Calculated properties

Task: estimate the DFT-PBE result for Cs2LiInCl6 [R-3m].
Answer: computed direct band gap 3.059 eV

As measured, unstrained ZnSe (P63mc) has a volume of 22.39 Å³/atom (diffraction).
Q: What does DFT-PBE give for wurtzite ZnSe [P63mc] (+1% biaxial strain in the (0001) plane)?
A: The volume per atom is 23.8 Å³ per atom.